Computed values

| Formula | Symmetry | Case | Method | Remark | Result | measured |
|---|---|---|---|---|---|---|
| manganese nickel chloride (MnNi2Cl6) | - | two-dimensional structure | SCAN | doubtful: it includes the strain energy of another functional's geometry | energy of formation -1.3 eV/atom | - |
| zinc cobalt carbide (ZnCo3C) | #221 | - | LDA | - | energy of formation -0.1 eV/atom | - |
| ordered WS1.5Se0.5 | #25 | uniaxial [001] strain of +1% | rev-vdW-DF2 | - | theoretical band gap 0.8 eV | - |
| ZrGeTe4 | #36 | uniaxial ε_[001] = -3.6%, ε_⊥ = 0 | GGA-PBE | - | theoretical band gap 0.3 eV | unstrained ZrGeTe4 (Cmc21): band gap 0.5 eV (photoresponse onset) |
| indium gallium aluminum oxide (InGa2AlO6) | #8 | sheared by +2.25% between the [001] and [010] axes | PBE0@PBE | - | theoretical band gap 4.5 eV | - |
| SiGe5Sb8 | Pm | - | r²SCAN+rVV10 | - | density of states within about 0.4 eV of the Fermi level 0.269 states/eV per atom | - |
| Sc3AlN4 | R-3m | -2.4% uniaxial strain along [0001] | PET-MAD-S 1.6+D3(BJ) (machine-learned potential) | - | energy relative to the unstrained cell 8.451 meV/atom; uniaxial stress, positive in tension -10.94 GPa | - |
| romarchite (SnO) | - | - | rev-vdW-DF2 | - | theoretical band gap 0.2 eV | band gap 0.7 eV (indirect, approximate) |
| ordered Mg0.5Zn0.5Se | #160 | - | PET-OMAD-S (machine-learned potential) | - | bulk modulus 53 GPa | - |
| ordered Hf0.25Zr0.75S2 | #166 | - | MACE-MPA-0 (machine-learned potential) | - | energy of formation -1.3 eV/atom | - |
| Cu-Pd-Sn compound CuPdSn | #139 | - | GGA-PBEsol | without LO-TO splitting | top optical phonon 213 cm-1 | - |
| HgCr2S4 | Fd-3m | - | GGA-PBEsol | - | net moment 0.9 μB/atom | saturation moment per atom 0.757 μB (spinel, 4 K) |